Simulation summary

Q: What does PBE give for trigonal NbSiC2 (P3m1)?
A: The formation energy is 0.10 eV per atom.

Q: What does r2SCAN+D4 give for a 2D sheet of monoclinic Ga2In4Se5S (Cm) (number of layers: 2) (remark: doubtful)?
A: The ionization energy is 5.81 eV.

Task: estimate the PBE+D3(BJ) result for a neutral indium-site vacancy (site 2 of 3) in trigonal ordered In0.5Ga0.5N (P3m1) (36-site supercell, all Δμ = 0 relative to the elemental phases) (remark: doubtful: it includes the strain energy of another functional's geometry).
Answer: formation energy 5.82 eV

Q: What does optB86b-vdW give for a germanium substitutional on nitrogen in a sheet of BN (substitution level 1/16)?
A: The ionization energy is 5.34 eV.

Q: What does r2SCAN give for a neutral H interstitial in cubic SrF2 (Fm-3m) (24-atom cell, F-rich)?
A: The formation energy is 2.34 eV.

Q: What does TPSS give for orthorhombic ZrAsP (Pmc21) (remark: doubtful: it includes the strain energy of another functional's geometry)?
A: The formation energy is -0.96 eV per atom.

Task: estimate the r2SCAN result for a neutral indium antisite on the phosphorus site (site 2 of 2) in trigonal In3P2As (P3m1) (24 atoms per supercell).
Answer: mean outward shift of the defect site's first shell of neighbours 0.172 Å and largest shift of a host atom 0.192 Å

Q: What does PBE give for orthorhombic SnHfS4 (Imma) (remark: doubtful: it includes the strain energy of another functional's geometry)?
A: The formation energy is -0.91 eV per atom.

Task: estimate the PBEsol result for tetragonal Th4O4Se3S (I4mm).
Answer: bulk modulus 134 GPa

Q: What does PBEsol give for orthorhombic CuBa2O3 (Immm)?
A: The formation energy is -2.04 eV per atom.

Q: What does r2SCAN give for a (001)-oriented film of Fe (~14 Å thick, outermost Fe replaced by Cu) (remark: doubtful)?
A: The work function is 4.45 eV.

Q: What does PBE give for orthorhombic MnLaSi2 (Cmcm)?
A: The volume is 18.6 Å³ per atom.
As measured, MnLaSi2 (Cmcm) has a volume of 18.86 Å³/atom (293 K, diffraction).

Q: What does PBEsol give for a sheet of MoSeTe (remark: doubtful)?
A: The electron affinity is 4.15 eV.

Task: estimate the HSE06 result for rhombohedral ZnGeN2(11-20) surface (R3m) (slab thickness = 9.7 Å).
Answer: ionization energy 6.07 eV

Q: What does PBE give for cubic Ga2RuLi (Fm-3m)?
A: The density of states within about 0.2 eV of the Fermi level is 0.435 states/eV per atom and the mean Fermi velocity is 6.914 10⁵ m/s.

Q: What does HSE06 give for a (11-20) film of Al2CTe (about 7 Å thick (on the ordered crystal's own axes), with S for the outermost Te)?
A: The ionization energy is 5.60 eV.

Task: estimate the optB88-vdW result for the (010) surface of PtNiGeSi (P21/m) (7.1 Å film).
Answer: work function 4.79 eV

Q: What does LDA give for cubic NbC(1 1 0) surface (F-43m) (slab thickness = 3.4 Å)?
A: The work function is 4.38 eV.
Experiment gives NbC (Fm-3m) a work function of 3.8 eV.

Task: estimate the r2SCAN result for As substituting for S (site 3 of 6) in 18R-ZnS (R3m) (16.7% As).
Answer: theoretical widest gap near the Fermi level 0.830 eV and theoretical gap between filled and empty levels 0.000 eV
As measured, undoped ZnS (phase not stated) has a band gap of 3.6 eV (300 K).

Q: What does HSE06@PBE give for the (10-10) surface of wurtzite GaP (P63mc) (6.6 Å film)?
A: The theoretical smallest direct gap is 2.373 eV.
Experiment gives GaP (P63mc) a band gap of 2.19 eV (nanostructure, film, 10 K, photoluminescence excitation).

Task: estimate the LDA result for Sc2Al3InN6 (C2/m).
Answer: electron effective mass 0.34 electron masses

Task: estimate the HSEsol result for an antimony substitutional on niobium (site 3 of 3) in orthorhombic ordered Ta0.25Nb0.75N (Pmm2) (x_Sb = 16.7%).
Answer: theoretical widest gap near the Fermi level 0.388 eV and theoretical gap between filled and empty levels 0.388 eV

Q: What does PBEsol+D3 give for Ag substituting for Cd in CdO (F-43m) (1 in 16) (remark: doubtful)?
A: The net spin moment of the cell is 0.352 μB and the largest spin moment on one atom is 0.107 μB.

Task: estimate the PET-MAD-S 1.6 (machine-learned potential) result for trigonal In3NPAs (P3m1).
Answer: lowest optical phonon at the zone centre (negative if imaginary) 40.28 cm⁻¹